GGA-PBEsol run on In3AlN4 [Pm-3m, No. 221] finished: average volume per atom = 11.6 Å3/atom
GGA-PBE run on CsCuHfN2 [P-4m2] finished: average volume per atom = 20.0 Å3/atom
GFN1-xTB (tight binding) run on Al2GaAs2P [Cm, No. 8] finished: average volume per atom = 22.1 Å3/atom
GGA-PBEsol run on AlScN2 [Cm, No. 8] finished: average volume per atom = 9.8 Å3/atom
r²SCAN run on NbHf2TaSi4 [Pmmm, No. 47] finished: average volume per atom = 16.4 Å3/atom
PBE+D3(BJ) run on CuInTe2 [P-4m2] finished: average volume per atom = 26.7 Å3/atom; vs observed: CuInTe2 (I-42d): volume 29.33 Å³/atom (diffraction)
GGA-PBE run on SnSi5C2 [Cm, No. 8] finished: average volume per atom = 16.6 Å3/atom
GGA-PBEsol run on IrRuO4 [P-421m, No. 113] finished: average volume per atom = 10.4 Å3/atom